{"compound": "Ir", "space_group": "Fm-3m", "system": "(100) surface, unreconstructed", "expt.": "Ir (fcc, Fm-3m): work function = 5.67 eV ((100) face, field emission retarding potential)", "method": "LDA on rescaled PBEsol geometries", "remark": "not checked against measurements", "workfunction [eV]": 5.9}
{"compound": "TiN", "space_group": "Fm-3m", "system": "(112) slab, unreconstructed stepped surface with N-terminated (111) terraces, edge termination favoured by PBEsol at midpoint chemical potentials, minimum coordination number 3 (on N), N-deficient by 0.33 atoms per period vs. bulk and terraces", "expt.": "TiN (Fm-3m): work function = 4.5 eV (approximate value)", "method": "GGA-PBEsol", "remark": "not checked against measurements", "workfunction [eV]": 5.3}
{"compound": "Al5W", "space_group": "P6_322", "system": "(10-10) slab, outer planes as cut: Al3W/Al4/Al3W/Al2 at depths of 0.0/1.4/2.9/4.2 Å", "method": "RPBE//rev-vdW-DF2", "remark": "not checked against measurements", "workfunction [eV]": 4.0}
{"compound": "NiAl", "space_group": "Pm-3m", "system": "(110) surface, unreconstructed", "expt.": "work function = 4.81 eV (CsCl structure (B2), (110) face, photoemission low-energy cutoff)", "method": "r²SCAN+rVV10 on rescaled PBEsol geometries", "remark": "not checked against measurements", "workfunction [eV]": 4.9}
{"compound": "Mo3Si", "space_group": "Pm-3n", "system": "(110) surface, outer planes as cut: Mo2/Si2/Mo2/Mo2 at depths of 0.0/0.9/1.7/2.6 Å", "method": "r²SCAN+rVV10//rev-vdW-DF2", "remark": "not checked against measurements", "workfunction [eV]": 4.0}
{"compound": "CoSi2", "space_group": "Fm-3m", "system": "(221) slab, outer planes as cut: Co/Si2/Co/Si2 at depths of 0.0/0.4/0.9/1.3 Å", "expt.": "CoSi2 (Fm-3m): work function = 4.4 eV", "method": "r²SCAN+rVV10//rev-vdW-DF2", "remark": "not checked against measurements", "workfunction [eV]": 4.7}
{"compound": "W", "space_group": "Im-3m", "system": "crystal surface cut parallel to the (5 4 -1) plane, unreconstructed (110) vicinal", "method": "GGA-PBEsol", "remark": "not checked against measurements", "workfunction [eV]": 4.7}
{"compound": "Pt2Si", "space_group": "I4/mmm", "system": "(001) slab, outer planes as cut: Si/Pt2/Si/Pt2 at depths of 0.0/1.5/3.0/4.5 Å, axes: 4.0 × 4.0 × 6.0 Å", "expt.": "Pt2Si (I4/mmm): work function = 5.17 eV (photoemission in ultrahigh vacuum)", "method": "rev-vdW-DF2", "remark": "not checked against measurements", "workfunction [eV]": 5.0}
{"compound": "Co", "space_group": "P63/mmc", "system": "(11-26) surface, unreconstructed, vicinal to (0001)", "expt.": "Co (hcp, P63/mmc): work function = 5 eV", "method": "LDA on rescaled PBEsol geometries", "remark": "not checked against measurements", "workfunction [eV]": 4.7}
{"compound": "Ru (0001)", "method": "RPBE", "workfunction [eV]": 4.8}
{"compound": "PtSi", "space_group": "Pnma", "system": "(111) surface, outer planes as cut: Si/Pt/Pt/Si at depths of 0.0/0.8/1.1/1.9 Å, axes: 5.7 × 3.6 × 6.0 Å", "expt.": "PtSi (Pnma): work function = 5.4 eV (300 K)", "method": "RPBE//rev-vdW-DF2", "remark": "not checked against measurements; the surface reconstructs far from this termination", "workfunction [eV]": 4.8}
{"compound": "pseudomorphic Nb overlayer on Ta(110) at 1 ML coverage", "method": "RPBE", "remark": "the added element's arrangement is assumed", "workfunction [eV]": 4.4}